Computed values

formula & symmetry & theory & mean atomic volume [Å3/atom] & lab value \\
\hline
tetragonal InCu2Li2 & No. 92 & r²SCAN & 14.1 & - \\
hexagonal In2Au & No. 194 & r²SCAN & 24.4 & In2Au (Fm-3m): volume 22.91 Å³/atom (diffraction) \\
AlO(OH) & Cmc21 & r2SCAN+rVV10 & 7.9 & volume 8.16 Å³/atom (diffraction) \\
monoclinic CaGe2F6 & No. 15 & GGA-PBE & 23.2 & - \\
tetragonal IrPt2O4 & No. 131 & r²SCAN & 12.5 & - \\
cubic CaRa2Cl6 & No. 225 & r2SCAN+rVV10 & 28.0 & - \\
Na2Sr2OTe2 & I4/mmm & r2SCAN+rVV10 & 26.4 & - \\
rhombohedral CuTlO3 & No. 161 & r²SCAN & 11.0 & - \\
SmMo2SiC & Cmcm & GGA-PBE & 16.6 & - \\
orthorhombic FeLa2Ge6 & No. 38 & r²SCAN & 21.8 & - \\
hexagonal CuK3C4 & No. 194 & r²SCAN & 23.9 & - \\
triclinic Ga2Hg5Si2Te11 & No. 1 & r²SCAN & 34.3 & - \\
hexagonal ScBC & No. 194 & r²SCAN & 8.9 & - \\
trigonal YLuLi2Te4 & No. 164 & r2SCAN+rVV10 & 27.7 & - \\
AgCu3TiS4 & P-43m & GGA-PBE & 19.1 & - \\
niobium trisulfide-I & - & r2SCAN+rVV10 & 19.2 & - \\